Calculations on In₂BaO₄ [Pnma] with HSE yield a calculated min. direct gap of 3.49 eV and a calculated band gap including spin-orbit coupling of 3.35 eV. When In2BaO4 (monoclinic, P21/c) is measured, the band gap is 2.8 eV (powder, diffuse reflectance).